DFT results

rVV10 predicts that In2TeSe in Cm (+1% uniaxial strain along [010]) (remark: doubtful: it relaxed to a cell whose proportions differ from the given one's by over 8%) has an average volume per atom of 31.1 Å^3/atom. HISS+SOC predicts that Mg₄NaSb₃ in P4/mmm (at 2 GPa) has an average volume per atom of 27.6 Å^3/atom. When unstrained Ir3Ti (Pm-3m) is measured, the volume is 14.36 Å³/atom (diffraction). rev-vdW-DF2 predicts that L12 Ir₃Ti in Pm3̄m (biaxially strained by +2% in the (001) plane) has an average volume per atom of 14.6 Å^3/atom. DFT-PBEsol gives FeKO₆Cl in P312 an average volume per atom of 12.7 Å^3/atom. BEEF-vdW predicts that Al₆In₂AgZn in Amm2 has an average volume per atom of 20.2 Å^3/atom. WC predicts that AlIn₅N₃P₃ in P3m1 has an average volume per atom of 19.7 Å^3/atom. DFT (r2SCAN) gives LiGdPtGe2 in I-4m2 an average volume per atom of 17.9 Å^3/atom. SevenNet-0 (machine-learned potential) predicts that AlInNi₂Pt₂Ti₂ in P4̄m2 (uniaxial strain ε = +1% along [001]) has an average volume per atom of 15.0 Å^3/atom. In experiments on SnCu2S3 (Cc) at ambient pressure, the volume is 20.11 Å³/atom (diffraction). DFT (r2SCAN) gives SnCu₂S₃ in Imm2 (at 3 GPa) an average volume per atom of 19.3 Å^3/atom. r²SCAN+D3(BJ) gives SrSb₂Sc₂O₇ in R32 an average volume per atom of 18.1 Å^3/atom. r²SCAN+rVV10 gives KNaLi2Be4P4 in C2/m an average volume per atom of 16.3 Å^3/atom. Experiment gives YB2 (P6/mmm) a volume of 12.12 Å³/atom (diffraction). DFT-PBEsol predicts that AlB2-type YB2 in P6/mmm has an average volume per atom of 11.8 Å^3/atom. DFT-PBEsol predicts that Zn₂Mg₂S₃Te in Amm2 (uniaxial strain ε = -1.2% along [010]) has an average volume per atom of 22.9 Å^3/atom. DFT (r2SCAN) gives Cu₅Ge in R32 (biaxially strained by +1.6% in the (0001) plane) an average volume per atom of 12.2 Å^3/atom. DFT (LDA) predicts that C14 MoBe₂ in P6₃/mmc has an average volume per atom of 10.0 Å^3/atom. PET-MAD-S 1.6 (machine-learned potential) gives Zr2Ru3In in P4/mmm an average volume per atom of 17.1 Å^3/atom. DFT-PBEsol predicts that MoPd3 in P63/mmc has an average volume per atom of 14.6 Å^3/atom. DFT (LDA) gives Al₂InScN₄ in Cm an average volume per atom of 10.0 Å^3/atom. vdW-DF-cx predicts that MgCdO2 in R-3m has an average volume per atom of 11.4 Å^3/atom. DFT (r2SCAN) gives CaLiScIn in F-43m an average volume per atom of 24.7 Å^3/atom. DFT-PBEsol gives Fe₂Y₂BC in Imma an average volume per atom of 15.0 Å^3/atom. DFT (r2SCAN) gives Rh₄SrMg in F4̄3m an average volume per atom of 17.5 Å^3/atom. DFT (LDA) predicts that RbVBr6 in C2/m has an average volume per atom of 30.0 Å^3/atom. PET-MAD-S 1.6 (machine-learned potential) predicts that TeSe2 in P41212 has an average volume per atom of 31.1 Å^3/atom.